DFT results

| formula | space group | measured | theory | remark | result |
|---|---|---|---|---|---|
| trigonal TiSi2C3 | P3m1, #156 | - | RS-DDH | - | theoretical lowest direct bandgap 1.811 eV |
| orthorhombic SiGe | I212121, #24 | Si0.5Ge0.5 (diamond-type random alloy, Fd-3m): highest zone-centre phonon = 490 cm⁻¹ (film, 300 K, Raman scattering) | PBEsol | without LO-TO splitting | highest Γ-point phonon frequency 472 cm^-1 |